[PBEsol] rhombohedral NaIn2BiI6 (R3, No. 146): directionally averaged hole effective mass (harmonic mean) = 2.822 m₀, Hill-averaged shear modulus G_H = 2.50 GPa, Hill-averaged Young's modulus = 7.07 GPa, elastic stiffness coefficient c11 = 19.47 GPa, elastic stiffness coefficient c12 = 16.13 GPa
[PBEsol] orthorhombic ordered W1.5Mo1.5Al (Pmm2, No. 25): E_f = -0.16 eV per atom
[TM] RbInF2Cl2 (P4/mmm), on the lattice of CsInF2Cl2: photon energy at which the absorption coefficient reaches 10 μm⁻¹ = 4.985 eV, optical reflectance for 589 nm light = 6.345 %, refractive index at 589 nm = 1.673, extinction coefficient at 589 nm = 0.000, refractive index at 193 nm = 1.721, extinction coefficient at 193 nm = 0.317
[HSE06] trigonal Zr2NbC2N (P-3m1, No. 164) (remark: doubtful: it includes the strain energy of another functional's geometry): E_f = -1.24 eV per atom
[N12] tetragonal Sb2O2Se (I4/mmm, No. 139): wavenumber of the lowest-lying optical phonon at the Brillouin zone centre (negative if imaginary) = -86.37 cm^-1
[r²SCAN] tetragonal Al2NP (P-4m2, No. 115), -0.8% uniaxial strain along [100] (remark: doubtful: the average over energy may be far from the value at the Fermi level itself, and can even change the other way): mean density of states in a window of roughly ±0.2 eV centred on E_F = 0.085 states/eV per atom
[HSE06] tetragonal In3BN2P2 (P-4m2, No. 115), +0.75% biaxial strain in the (001) plane: mean density of states in a window of roughly ±0.2 eV centred on E_F = 0.050 states/eV per atom, strain energy per atom = 0.959 meV/atom, direction-averaged in-plane stress σ_ip (positive for tension) = 1.242 GPa
[rVV10] monoclinic ThSe2Cl2 (C2/m, No. 12), +1.5% biaxial strain in the (001) plane: atomic volume = 30.1 Å³ per atom
[HSE06] ScIn3GaN5 (R3m): atomic volume = 14.4 Å³ per atom
[r²SCAN] tetragonal Pb6CdSe7 (I4/mmm, No. 139): calculated smallest valence-to-conduction band gap at the same k-point = 0.818 eV
[PBEsol] rhombohedral Ge3C (R-3m, No. 166): bulk modulus = 93 GPa
[MVS] tetragonal BaSr3Sn4O12 (P4/mmm, No. 123): directionally averaged hole effective mass (harmonic mean) = 1.220 m₀
[r2SCAN+SOC] PbZn3TeS3 (Pm): atomic volume = 24.3 Å³ per atom
[PBEsol] orthorhombic HfSiGe2O8 (Cmmm, No. 65): directionally averaged hole effective mass (harmonic mean) = 1.681 m₀, Hill-averaged shear modulus G_H = 133.3 GPa, Hill-averaged Young's modulus = 336.6 GPa, Poisson's ratio ν_H in the Hill approximation = 0.263, speed of sound (longitudinal, polycrystalline) = 7.796 km/s
[HSE06] Heusler VNi2Sn (Fm-3m, No. 225): calculated band gap = 0.00 eV
[r²SCAN] orthorhombic LaCrSi2 (Cmcm, No. 63) (remark: not the ground state): net spin moment = 0.73 μB/atom
[Stillinger-Weber (force field)] trigonal ordered Zn0.5Hg0.5Te (P3m1, No. 156): atomic volume = 30.9 Å³ per atom
[vdW-DF3-opt2] tetragonal TiVNi (I4mm, No. 107): mean density of states in a window of roughly ±0.2 eV centred on E_F = 1.101 states/eV per atom, average electron speed at the Fermi level = 2.320 10⁵ m/s
[SOGGA] tetragonal NbNiGe (I4/mmm, No. 139): atomic volume = 13.9 Å³ per atom
[PET-OMat-S (machine-learned potential)] Mo2GaC MAX phase (P63/mmc), +1% uniaxial strain along [1-100]: atomic volume = 13.5 Å³ per atom
[PBEsol] monoclinic V2CGe (C2/m, No. 12): mean density of states in a window of roughly ±0.2 eV centred on E_F = 0.860 states/eV per atom, average electron speed at the Fermi level = 3.192 10⁵ m/s, directionally averaged bare plasma frequency = 5.170 eV, ρ × λ (directional average) = 7.578 10⁻¹⁶ Ω m², energy relative to the P63/mmc phase = 85.21 meV/atom
[PBEsol] Zr2RuSi2 (Immm) (remark: without LO-TO splitting): highest-frequency Γ mode without LO–TO splitting = 445 cm^-1
[vdW-DF] monoclinic Ca4Si2Se7S (Pm, No. 6): atomic volume = 27.1 Å³ per atom
[rev-vdW-DF2] LaAuSb (P3m1): atomic volume = 26.8 Å³ per atom [measured: LaAuSb (P63/mmc): volume 26.13 Å³/atom (295 K, diffraction)]